Computed values

Q: What does MACE-MPA-0 (machine-learned potential) give for ZrPtNiSi₂ (F222, #22)?
A: The volume per atom is 14.8 Å3/atom.

Q: What does PBEsol give for Ga₃Al₂P₄As (Cm, #8)?
A: The volume per atom is 20.7 Å3/atom.

Task: estimate the MACE-MPA-0 (machine-learned potential) result for Sr2CaPbO (P4/mmm).
Answer: volume per atom 26.5 Å3/atom

Q: What does r2SCAN+D3(BJ)-ATM give for Cu3NbSe2S2 (Cmm2)?
A: The volume per atom is 21.2 Å3/atom.

Task: estimate the PBE result for costibite cobalt antimony sulfide (Pmn2₁, #31).
Answer: volume per atom 17.6 Å3/atom
In experiments on it, the volume is 17.15 Å³/atom (diffraction).

Q: What does PBE+D3(BJ) give for Ta₂SeS₄ (C2/m, #12)?
A: The volume per atom is 20.0 Å3/atom.

Q: What does SevenNet-0 (machine-learned potential) give for TaNb (Cmme, #67)?
A: The volume per atom is 18.3 Å3/atom.

Q: What does PBEsol give for cadmium tin arsenide (R-3m, #166)?
A: The volume per atom is 22.2 Å3/atom.